Calculated properties

According to r2SCAN, Cu2S4SnZn (space group I-42m, No. 121) has a V/N of 19.8 Å3/atom. In experiments on Cu2S4SnZn (I-4), the volume is 20.02 Å³/atom (293 K, diffraction).
At the PBEsol level, anti-CdCl2-type Cs2O (space group R-3m) (+2% biaxial strain in the (0001) plane) shows a ΔE vs. the undeformed cell of 2.019 meV/atom and an average in-plane stress (σ_xx + σ_yy)/2 (tensile > 0) of 0.504 GPa.
At the optB88-vdW level, tetragonal WSi2 (space group I4/mmm) (-0.75% uniaxial strain along [100]) shows a lowest Γ-point phonon frequency excluding acoustic modes (imaginary reported as negative) of 243.6 cm⁻¹.
At the r2SCAN level, Cl6Cs2Ge (space group Fm-3m, No. 225) shows an electron effective mass m* of 0.67 m_0.